According to r²SCAN, La3ScS4 (Cmmm, no. 65) has a density of 5.191 g/cm³, a mean distance to the nearest neighbour of 2.792 Å, a lattice constant a of 8.173 Å, a lattice constant b of 11.46 Å, a lattice constant c of 4.030 Å and a mean distance from the Sc site to its 6 nearest neighbours of 2.720 Å.
According to LDA, Rh3Al2In (P4/mmm) (remark: doubtful: it includes the strain energy of another functional's geometry) has a formation energy of -0.88 eV/atom.
According to r²SCAN, In2SnTe (I-42d) has a density of 5.406 g/cm³, a mean distance to the nearest neighbour of 2.837 Å, a lattice constant a of 6.606 Å, a lattice constant c of 13.40 Å and a mean distance from the Te site to its 4 nearest neighbours of 2.955 Å.
According to HSE06, BiSbIn2O6 (R3, no. 146) has a formation energy of -1.39 eV/atom.
At the HSE06 level, Zn7S4TeSe2 (Cm) shows a lowest optical phonon at the zone centre (negative if imaginary) of 42.62 cm⁻¹.
According to PBEsol, Mg4GaNbO8 (F-43m, no. 216) has an elastic constant C44 of 92.67 GPa, a Poisson's ratio (Hill average) of 0.285, a longitudinal speed of sound in a polycrystal of 7.712 km/s, a transverse speed of sound in a polycrystal of 4.229 km/s and an elastic Debye temperature of 637.6 K.
At the r²SCAN level, AuNi7 (Fm-3m, no. 225) (remark: without LO-TO splitting) shows a highest zone-center phonon of 295 cm-1.
At the PET-OMAD-S (machine-learned potential) level, stannite Cu2ZnSiS4 (I-42m) shows an elastic constant C44 of 50.34 GPa, a Poisson's ratio (Hill average) of 0.323, a longitudinal speed of sound in a polycrystal of 5.733 km/s, a transverse speed of sound in a polycrystal of 2.933 km/s and an elastic Debye temperature of 376.4 K.
According to r²SCAN, Be2ZnSSe2 (Cmc21, no. 36) has an electron effective mass of 0.44 m_e.
At the PBEsol level, AgCuZnGeTe4 (I-4, no. 82) shows an elastic constant C33 of 67.89 GPa, an elastic constant C44 of 27.25 GPa, a Poisson's ratio (Hill average) of 0.337, a longitudinal speed of sound in a polycrystal of 3.591 km/s, a transverse speed of sound in a polycrystal of 1.782 km/s and an elastic Debye temperature of 195.8 K.
At the r²SCAN level, Sc2C (I41/amd, no. 141) shows a formation energy of -0.60 eV/atom.
At the HSE06 level, Y2RuSi (P4/mmm, no. 123) (on the lattice of Y2RuAl) shows a density of states within about 0.2 eV of the Fermi level of 0.368 states/eV per atom and a mean Fermi velocity of 6.609 10⁵ m/s.
At the BLYP level, HgO2 (Pa-3, no. 205) (remark: without LO-TO splitting) shows a highest zone-center phonon of 722 cm-1.
According to MACE-MPA-0 (machine-learned potential), FeRuIr6 (Cmmm, no. 65) (remark: not the ground state) has a volume of 14.2 Å³/atom.
At the r²SCAN level, Na3Ag2AuF6 (C2/m, no. 12) (+1.6% biaxial strain in the (001) plane) shows a theoretical band gap of 2.43 eV.
At the PBEsol level, LiGaO2 (I-42d, no. 122) shows a volume of 10.8 Å³/atom. In the lab, LiGaO2 (Pna21) shows a volume of 10.75 Å³/atom (diffraction).
At the HSE06 level, SrMgGa3 (I-4m2, no. 119) shows a bulk modulus of 49 GPa.
At the r²SCAN level, Ca2MgY (P4mm) shows a resistivity at 300 K of 43.7 μΩ cm.
At the PBEsol level, TaVMn4Ga2 (I4/mmm, no. 139) (remark: doubtful) shows a density of states within about 0.4 eV of the Fermi level of 0.663 states/eV per atom, a spin polarisation near the Fermi level of -58.87 %, a shear modulus (Hill average) of 101.5 GPa, a Young's modulus (Hill average) of 261.1 GPa, a highest zone-centre vibration of the computed cell of 309.8 cm⁻¹ and a largest spin moment on one atom of 1.367 μB.
At the PET-OMat-S (machine-learned potential) level, Rb2SBr4 (I4/mmm, no. 139) shows a bulk modulus of 8 GPa.
At the HSE06 level, KHS (P21/m, no. 11) shows a volume of 23.8 Å³/atom.
According to rev-vdW-DF2, CdPbSe2 (C2/m, no. 12) has a hole mass (harmonic mean over directions) of 0.327 m_e and a highest zone-centre vibration of the computed cell of 151.9 cm⁻¹.
According to SevenNet-l3i5 (machine-learned potential), AuCoS2 (R-3m) has a shear modulus (Hill average) of 32.94 GPa, a Young's modulus (Hill average) of 88.14 GPa, an elastic constant C11 of 110.5 GPa, an elastic constant C12 of 51.18 GPa, an elastic constant C13 of 74.96 GPa and an elastic constant C33 of 283.4 GPa.
At the PBEsol level, CoCN2 (P63/mmc) shows a lowest optical phonon at the zone centre (negative if imaginary) of 78.29 cm⁻¹.
According to r²SCAN+rVV10, Si2Te (Cmcm, no. 63) (at 8 GPa) has a theoretical band gap of 0.00 eV.
At the B3LYP level, WO3 (P-421m, no. 113) (+1.5% biaxial strain in the (001) plane) shows a theoretical smallest direct gap of 3.374 eV. Experimentally, unstrained WO3 (P21/c) has a smallest direct gap of 3.5 eV (direct optical gap, photoelectrochemical).
At the PET-OMat-S (machine-learned potential) level, K3VSe4 (I-43m, no. 217) shows a lowest optical phonon at the zone centre (negative if imaginary) of 51.87 cm⁻¹.
At the Stillinger-Weber (force field) level, Cd6Se3TeS2 (P31m, no. 157) shows a shear modulus (Hill average) of 31.79 GPa, a Young's modulus (Hill average) of 79.69 GPa, a highest zone-centre vibration of the computed cell of 356.4 cm⁻¹, an energy of mixing from Cd2SeTe and Cd2SeS in the P3m1 structure of -1.950 meV/atom, a Poisson's ratio (Hill average) of 0.254 and a longitudinal speed of sound in a polycrystal of 4.175 km/s.
According to LAK, KNaPbHgCl6 (R3) has a volume of 29.2 Å³/atom.
According to HSE06, Ag2Ni3In (R-3m, no. 166) (on the lattice of Mg2Ni3In) has a density of states within about 0.2 eV of the Fermi level of 0.432 states/eV per atom.
According to HSE06, BaSrAuBi (F-43m, no. 216) has a formation energy of -0.93 eV/atom.
At the PBEsol level, Cs4H4TeSSe2 (Cm, no. 8) shows an elastic Debye temperature of 104.2 K.